First-principles data

Compound, Space group, System, Functional, Result, experiment
ZrZn, Pm-3m, -, DFT (r2SCAN), "r2SCAN square-wire resistivity ρ (w = 8 nm, T = 300 K, any SOC correction included) 93.5 μΩ cm; electron Drude lifetime τ_D at room temperature from r2SCAN, with spin–orbit correction if any 49.3 fs; ρ_ph(77 K) from Ziman's formula (r2SCAN, with any SOC correction) 5.11 μΩ cm; bare plasma frequency from the r2SCAN functional, after any correction for spin-orbit effects 1.87 eV; (1/ρ)(dρ/dT) of the phonon-limited resistivity at room temperature in r2SCAN with any SOC correction 0.353 % per K; maximum-to-minimum directional resistivity ratio from r2SCAN with any spin-orbit coupling correction 1.00", -
YAlSe3, Pm, -, DD-RSH-CAM with spin-orbit coupling, offset of the lowest direct gap above the band gap calculated with DD-RSH-CAM 0.02 eV, -
TaTe4I, P-1, -, r2SCAN+rVV10, computed energy band gap 0.4 eV, -
Sr3Ga2As4, C2/c, -, "r2SCAN+rVV10 with the gap of HSE06, with independent particles", largest principal static electronic refractive index n(0) 3.13; Wemple–DiDomenico oscillator energy 3.9 eV, -
wolframite-type ScTaO4, -, -, DFT (r2SCAN), ρ_calc 6.89 g/cc; formation energy ΔE_cp relative to the most competing phases -72 meV atom⁻¹; crystal binding energy relative to isolated atoms 7.35 eV/atom, -
ScTiGe4, Amm2, (110) surface plane, DFT (r2SCAN), WF 4.2 eV, -
Sc2Si2O7, P21/c, -, hybrid DFT (HSE06), computed E_g^dir 6.84 eV, -
MgAl2SiN4, I-42m, -, strained cells' stresses (r2SCAN+rVV10), longitudinal modulus used as AMSET input 363 GPa, -
Cs3LuI6, C2, -, r2SCAN+rVV10, ρ_calc 3.90 g/cc; formation energy ΔE_cp relative to the most competing phases 99 meV atom⁻¹; crystal binding energy relative to isolated atoms 3.18 eV/atom, Cs3LuI6 (phase not stated): density = 4.8 g/cm³ (Ce-doped)
Ba2SrTi2O7, I4/mmm, -, hybrid DFT (HSE06), E_form -3.2 eV/atom, -
In2Se3, P-3m1, -, HSE06+D3, E_form -0.6 eV/atom, "In2Se3 (phase not stated): formation enthalpy = -345.6 kJ/mol, or -0.7164 eV/atom (298 K)"
Cu2BeSnS4, I-4, -, DFT (r2SCAN), net spin moment 0.0 μ_B/atom, -
CaGa2O4, Pna21, -, r2SCANh, net spin moment 0.0 μ_B/atom, -
hexagonal Y2O3, P-3m1, -, DFT (r2SCAN), modulus of elasticity in shear 52 GPa; Young's modulus 140 GPa, "Y2O3 (Ia-3): shear modulus = 69.6 GPa (ceramic, 298 K, extrapolated to zero porosity), Young's modulus = 181.1 GPa (polycrystal, 293 K)"
SrW4O12, Im-3m, -, Boltzmann equation in r2SCAN, off-diagonal share of the lattice thermal conductivity at room temperature from r2SCAN Boltzmann transport 5.06 %; average relative linewidth ⟨Γ/ω⟩ at room temperature from the r2SCAN phonon Boltzmann equation 1.37 %, -
LiAlO2, P41212, -, hybrid DFT (HSE06), computed energy band gap 6.5 eV, -
Ba3MgTaNbO9, P3m1, "ion: O, by: vacancy, directions: 1", a learned potential (on structures that it relaxed and DFT didn't), O vacancy migration barrier along the lowest-energy path (machine-learning potential) 0.79 eV, -
Sr2Cu2ZnO2S2, I4/mmm, -, DFT-PBEsol, net spin moment 0.0 μ_B/atom, -
HgTl2O, R3m, -, DFT (r2SCAN), E_form -0.5 eV/atom, -
Ba2Ag2HfSe5, C2/m, -, r2SCAN+rVV10, ρ_calc 6.71 g/cc; formation energy ΔE_cp relative to the most competing phases 30 meV atom⁻¹; crystal binding energy relative to isolated atoms 4.56 eV/atom, -
La3Au3Sb4, I-43d, -, hybrid DFT (HSE06), computed energy band gap 0.9 eV, "band gap = 0.15 eV (polycrystal, optical reflectivity)"
ScZr3N4, Pm-3m, -, DFT (r2SCAN), modulus of elasticity in shear 172 GPa; Young's modulus 420 GPa, -
Zn2SiTe4, I-4, -, HSEsol, E_form -0.4 eV/atom, -
Ba3Ta2O8, R-3m, (01-15) surface plane, DFT (r2SCAN), specific surface energy 0.6 J/m2, -